## CaSn₂Sb (P4/mmm, no. 123), (001) biaxial strain, ε = -4.5%
LDA results
V/N: 24.7 Å³/atom

## GaP (P4₂/mnm, no. 136)
PBEsol results
V/N: 21.2 Å³/atom
experiment: GaP (F-43m): volume 20.24 Å³/atom (diffraction)

## PbV2O6 (C2/m)
vdW-DF2 results
V/N: 16.3 Å³/atom

## Se₅S₃ (P1, no. 1), P = 8 GPa
HSE06+D3 results
V/N: 21.1 Å³/atom

## Ta₃W₂Cu (P4/mmm, no. 123)
PBEsol results
V/N: 16.0 Å³/atom

## ilmenite-type ZnSiO₃, uniaxial strain ε = -2.25% along [11̄00]
PBEsol results
V/N: 8.9 Å³/atom
experiment: unstrained ZnSiO3 (C2/c): volume 11.05 Å³/atom (diffraction)

## Ca₂PF (Pmmn, no. 59)
MS0 results
V/N: 21.6 Å³/atom

## Sr4SbBr5 (C2/m)
r2SCAN+D3(BJ)-ATM results
V/N: 37.4 Å³/atom

## CoNiB₂ (Amm2, no. 38)
BEEF-vdW results
V/N: 8.0 Å³/atom

## beta-SrBr₂
r2SCAN results
V/N: 33.9 Å³/atom
experiment: SrBr2 (P4/n): volume 32.22 Å³/atom (diffraction)

## Hf₂Ta₂CN₂ (Imm2, no. 44)
LDA results
V/N: 12.3 Å³/atom

## ScNb₂B₄ (Immm, no. 71)
optB88-vdW results
V/N: 10.8 Å³/atom

## Y2AgAuTe (P-6m2)
HISS results
V/N: 26.7 Å³/atom

## Sc₂Te₂Se (Cc, no. 9)
optB86b-vdW results
V/N: 27.9 Å³/atom

## ReInAl2 (I4/mmm)
SevenNet-0 (machine-learned potential) results
V/N: 16.1 Å³/atom

## Ba₂HfS₄ (I4/mmm, no. 139)
r2SCAN results
V/N: 27.6 Å³/atom